crystal & space group & case & functional & remark & result & experiment \\
\hline
LaVI₅O₁₆ & P2₁/c, no. 14 & - & r2SCAN+rVV10 & - & E_f -1.09 eV/atom & - \\
ScAu₂ & I4/mmm, no. 139 & - & r²SCAN & - & E_f -0.87 eV/atom & formation enthalpy -250.2 kJ/mol (high-temperature direct synthesis calorimetry) \\
Ba5In4Te4S7 & Imm2 & - & PBE0 & - & E_f -1.51 eV/atom & - \\
CsNbB₂O₆ & Pmn2₁, no. 31 & r2SCAN-optimized structure & HISS & - & calculated energy band gap 5.59 eV & - \\
rock-salt CrN & Fm-3m & - & DFT-LDA & the same as without the splitting, since it is a metal in LDA & highest Γ-point phonon frequency including LO-TO splitting 322 cm^-1 & - \\
lithium fluoride & Fm3̄m, no. 225 & - & r²SCAN & - & average volume per atom 7.9 Å3/atom & volume 8.17 Å³/atom (diffraction) \\
Heusler Ni₂MnSn & - & - & r2SCANh & - & magnetic moment per atom 1.17 μ_B/atom & saturation moment per atom 1.02 μB \\
YNiAl & P6̄2m, no. 189 & - & RPBE & - & E_f -0.59 eV/atom & - \\
Cu₂MnAl Heusler alloy & - & - & MACE-MPA-0 (a learned potential that was trained on PBE), at its own relaxed structure and not DFT's & - & average volume per atom 13.1 Å3/atom & volume 13.17 Å³/atom (diffraction) \\
C15 MgCu₂ & - & - & r2SCAN+rVV10 & - & E_f -0.11 eV/atom & formation enthalpy -38.09 kJ/mol, or -0.1316 eV/atom (calorimetry) \\
CsTmZnTe₃ & Cmcm, no. 63 & - & HSE & 4f levels left out & calculated smallest direct band-gap energy Eg,dir 2.16 eV & - \\
1T-tin diselenide & - & - & r²SCAN & - & average volume per atom 27.8 Å3/atom & volume 25.73 Å³/atom (diffraction) \\
Cs2ZnGe3Se8 & P212121 & - & r2SCANh & - & E_f -0.80 eV/atom & - \\
BaAl₄Se₇ & Pc, no. 7 & - & r2SCANh & - & calculated smallest direct band-gap energy Eg,dir 3.55 eV & - \\
K₂CuIn₃Se₆ & C2/c, no. 15 & geometry: r2SCAN-rVV10 & DD-RSH-CAM with spin-orbit coupling & - & calculated energy band gap 2.51 eV & - \\
LaRu4P12 & Im-3 & - & r2SCAN+D4 & - & average volume per atom 15.4 Å3/atom & - \\